First-principles data

1. NaCl-type thorium monoarsenide: r2SCAN meta-GGA V/N 27 Å³/atom [experimental value: volume 26.62 Å³/atom (diffraction)]
2. monoclinic LaBiSb2O8 (C2): r2SCAN+rVV10 V/N 13 Å³/atom
3. hexagonal BaSrAu2Si2 (P-6m2): r2SCAN meta-GGA V/N 26 Å³/atom
4. BaPtC3 (R-3m): r2SCAN meta-GGA V/N 16 Å³/atom
5. tetragonal lithium aluminum oxide (P41212): r2SCAN meta-GGA V/N 10 Å³/atom [experimental value: volume 10.52 Å³/atom (diffraction)]
6. rhombohedral Cu2Be3P (R-3m): DFT (PBEsol) V/N 10 Å³/atom
7. PbSnGe2Te4 (R3m): r2SCAN+rVV10 V/N 30 Å³/atom
8. SrWO2N (Pmma): r2SCAN meta-GGA V/N 13 Å³/atom
9. trigonal MgZn2As2 (P-3m1): HSE06 hybrid DFT V/N 19 Å³/atom
10. cubic V2TcRu (Fm-3m): DFT (PBEsol) V/N 13 Å³/atom
11. triclinic Ca3Sn12(BO3)10 (P-1): r2SCAN meta-GGA V/N 16 Å³/atom
12. orthorhombic Rb2ZnTe4 (Cmcm): r2SCAN+rVV10 V/N 36 Å³/atom
13. Th2Cu (I4/mcm): r2SCAN meta-GGA V/N 25 Å³/atom [experimental value: volume 26.00 Å³/atom (diffraction)]
14. hexagonal NaNbTe2 (P63/mmc): r2SCAN+rVV10 V/N 25 Å³/atom
15. tetragonal potassium tetrabromogallate (I41/a): r2SCAN+rVV10 V/N 33 Å³/atom
16. orthorhombic AcBN2 (Cmc21): r2SCAN meta-GGA V/N 14 Å³/atom
17. CrSi2-type tantalum digermanide: r2SCAN+rVV10 V/N 16 Å³/atom [experimental value: volume 15.79 Å³/atom (diffraction)]
18. triclinic NaSrB5O9 (P1): r2SCAN+rVV10 V/N 12 Å³/atom
19. Mg2Si (Fm-3m): r2SCAN meta-GGA V/N 21 Å³/atom [experimental value: volume 21.34 Å³/atom (diffraction)]
20. orthorhombic KTaB2O6 (Pna21): r2SCAN+rVV10 V/N 13 Å³/atom
21. rhombohedral Ta4C3 (R3m): r2SCAN meta-GGA V/N 12 Å³/atom
22. cubic Ba2TiMoO6 (Fm-3m): r2SCAN meta-GGA V/N 13 Å³/atom
23. tetragonal Mg2Ir (I4/mmm): r2SCAN meta-GGA V/N 17 Å³/atom
24. trigonal Mg2SBr2 (P-3m1): r2SCAN+rVV10 V/N 23 Å³/atom